First-principles data

formula  symmetry  system  lab value  functional  result
wurtzite CdS  P63mc  -  density 4.82 g/cm³ (greenockite, hexagonal), a = 4.136, c = 6.714 Å  PBEsol  crystallographic density D_x 4.833 g cm⁻³; average nearest-neighbour interatomic distance 2.525 Å; unit-cell parameter a 4.130 Å; cell parameter along the c axis 6.722 Å; avg. NN distance at the S site (4 neighbors) 2.526 Å
Ce2Co2AlAs  P4mm  -  -  RPBE  DOS near E_F (about ±0.2 eV) 1.773 states/eV per atom; spin polarisation in the vicinity of the Fermi level 74.91 %; maximum local spin moment 0.654 Bohr magnetons
Mg2Cu5  I4/mmm  +1.5% biaxial strain in the (001) plane  -  PBE  unit-cell parameter a 3.114 Å; cell parameter along the c axis 20.46 Å; crystallographic density D_x 6.135 g cm⁻³; average nearest-neighbour interatomic distance 2.615 Å; minimum first-shell coordination distance d_min of Mg 2.718 Å; maximum first-shell Mg–neighbour separation r_max 3.210 Å
InGaPSb  P3m1, No. 156  -  -  PBEsol  crystallographic density D_x 5.190 g cm⁻³; average nearest-neighbour interatomic distance 2.551 Å; unit-cell parameter a 4.198 Å; cell parameter along the c axis 7.071 Å; avg. NN distance at the P site (4 neighbors) 2.513 Å
ZrSi4C3Ge2  R3m  -  -  LDA  cell volume per atom 13.7 Å^3/atom
AuNiZn2  Fm-3m  -  -  MACE-MPA-0 (machine-learned potential)  cell volume per atom 14.2 Å^3/atom
In2AlGaN3As  Cm, No. 8  -  -  r2SCAN  cell volume per atom 15.5 Å^3/atom
lithium bismuth iodide LiBiI4  Imma, No. 74  -  -  r2SCAN  cell volume per atom 39.2 Å^3/atom